First-principles data

r²SCAN+rVV10 run on Na4ZnP2 (R-3m) (remark: doubtful: it includes the strain energy of another functional's geometry) finished: formation energy per atom = -0.5 eV per atom
WC run on TeSe3O (P1), +3% (001) biaxial strain finished: calculated band-gap energy = 1.0 eV
DFT-r2SCAN run on ZrTa3C3Si (R3m) finished: DOS within ~0.2 eV of EF = 0.473 states/eV per atom
MGGAC run on RbKPb2As2 (P3m1) finished: effective mass of electrons = 0.17 m0
PET-OMat-S (machine-learned potential) run on NbTiMoCo (P4mm) finished: isotropic shear modulus μ (Hill approximation) = 48.06 GPa, VRH-averaged elastic modulus E = 132.2 GPa, elastic stiffness c11 = 268.7 GPa, elastic stiffness c12 = 147.0 GPa, elastic stiffness c13 = 112.6 GPa, elastic stiffness c33 = 301.7 GPa
TM run on BaFe4O7 (P63/m) (remark: not the ground state) finished: DOS within ~0.4 eV of EF = 0.624 states/eV per atom, near-EF spin polarization = -30.38 %, highest spin moment of any atom = 3.914 μB
DFT-r2SCAN run on NaLiRaSnTe4 (I-4) finished: effective mass of electrons = 0.44 m0
DFT-r2SCAN run on BaMgAg (P4/nmm) finished: theoretical density = 4.696 g/cc, mean NN distance = 3.101 Å, a = 4.713 Å, c lattice constant = 8.580 Å, average distance from the Ag site to its 4 nearest neighbors = 2.879 Å
DFT-HSE06 run on Hf2CrN (P63/mmc) (remark: not the ground state) finished: magnetization M = 0.7 Bohr magnetons per atom
DFT-HSE06 run on ordered VPtS3Te0.5Se0.5 (Cm), in the unit cell of Nb2Pt2S6TeSe (remark: doubtful: the cells may be in different spin or electronic states, so their differences needn't come from the stated change) finished: magnetization M = 0.2 Bohr magnetons per atom
N12 run on CeIrCoSi2 (I-4m2) finished: calculated band-gap energy = 0.0 eV
DFT-r2SCAN run on m-LaNbO4 finished: average volume per atom = 14 Å^3/atom [experimental value: volume = 13.95 Å³/atom (diffraction)]